Calculations on MgF2 in Pnma with HSE yield a calculated electronic band gap of 9.35 eV. Experimentally, MgF2 (P42/mnm) has an optical gap of 11.8 eV (single crystal). With r2SCAN+U, we obtain for Mn3V2O8 in Cmce a calculated electronic band gap of 2.02 eV. With HSE, we obtain for Mg12C15H16Cl24 in P3 a calculated electronic band gap of 2.75 eV. With r²SCAN, we obtain for Re2VCa2TlO12 in C2/c a calculated electronic band gap of 1.58 eV. With HSE, we obtain for Cs2ZrTi3O9 in P63/m a calculated electronic band gap of 5.66 eV. Calculations on DyOF in R-3m with r²SCAN (remark: 4f levels left out) yield a calculated electronic band gap of 5.54 eV. With HSE, we obtain for Zn2CaRb2Si2H10 in P-1 a calculated electronic band gap of 3.69 eV. With HSE, we obtain for AlLiTe2 in Pna2_1 a calculated electronic band gap of 3.12 eV. Calculations on ordered CaHf0.5Zr0.5O3 in P2_1/c with G0W0 with spin-orbit coupling yield a calculated electronic band gap of 6.46 eV. Calculations on W4VO12 in Immm with r²SCAN yield a calculated electronic band gap of 0.00 eV. Calculations on Tc3C2 in Cmcm with r²SCAN yield a calculated electronic band gap of 0.00 eV. Calculations on ordered NiGe0.125Si0.875 in P-1 with r²SCAN yield a calculated electronic band gap of 0.00 eV. Calculations on SnGe4Si3 in Amm2 with HSE yield a calculated electronic band gap of 0.54 eV. With HSE, we obtain for Tl2Ba3O6 in I4/mmm a calculated electronic band gap of 0.09 eV. Calculations on ilmenite-type ZnGeO3 with r²SCAN yield a calculated electronic band gap of 3.12 eV. With HSE, we obtain for AgCa2AsSe in P6_3/mmc a calculated electronic band gap of 0.97 eV. Calculations on Sc2CuTlO4 in P-3m1 with HSEsol yield a calculated electronic band gap of 0.70 eV. With HSE, we obtain for Mg2SI2 in P-3m1 a calculated electronic band gap of 3.34 eV. With HSE, we obtain for BeCdO2 in I-42d a calculated electronic band gap of 2.91 eV. Calculations on Ba4NaSiS4 in I-4 with HSE yield a calculated electronic band gap of 1.91 eV. Calculations on YCsS2 in R-3m with r2SCAN+rVV10 yield a calculated electronic band gap of 2.46 eV. With r2SCAN0, we obtain for YBa26O26N in I4mm a calculated electronic band gap of 3.01 eV. With r²SCAN, we obtain for inverse perovskite Ba3SiO a calculated electronic band gap of 0.50 eV. In experiments on it, the band gap is 0.62 eV (orthorhombic inverse perovskite, ceramic, 300 K, diffuse reflectance). With r²SCAN, we obtain for TaCaSiO4N in C2/c a calculated electronic band gap of 2.07 eV. With HSE, we obtain for AlNaO2 in Cm a calculated electronic band gap of 4.62 eV. With r²SCAN, we obtain for CrGa2La3O9 in P2_12_12_1 a calculated electronic band gap of 3.10 eV. Calculations on SnGaZnAs3 in Imm2 with HSE yield a calculated electronic band gap of 0.61 eV. With HSE, we obtain for TaRhLa2O7 in Imma a calculated electronic band gap of 2.07 eV. Calculations on Mo6AcLiSe6S2 in P-1 with HSE yield a calculated electronic band gap of 1.56 eV. With HSE, we obtain for Ba4GeP4 in P-43n a calculated electronic band gap of 1.67 eV. Calculations on TcPt14CuO16 in P-1 with HSE yield a calculated electronic band gap of 0.74 eV. With r²SCAN, we obtain for CaCdGe2N4 in I-4 a calculated electronic band gap of 1.85 eV.